HfSiO$_{4}$ (space group #216) ([110] axis strained uniaxially by -1.2%) was studied in SCAN+rVV10, where its volume equals 22.5 Å³ per atom. As measured, unstrained HfSiO4 (I41/amd) has a volume of 10.73 Å³/atom (diffraction).
B3 BeS (-0.75% (111) biaxial strain) was studied in DD-RSH-CAM, where its calculated band gap equals 4.52 eV. Measurements on unstrained BeS (F-43m) find a band gap of 5.5 eV.
Within HSE06, AuSi$_{4}$P$_{2}$ (space group #12) is found to have an energy of formation of 0.13 eV per atom.
W2V2STe7 (space group P3m1) was studied in r²SCAN+D3(BJ), where its density of states within about 0.4 eV of the Fermi level equals 0.286 states/eV per atom, its spin polarisation near the Fermi level equals 23.33 % and its largest spin moment on one atom equals 1.267 μB.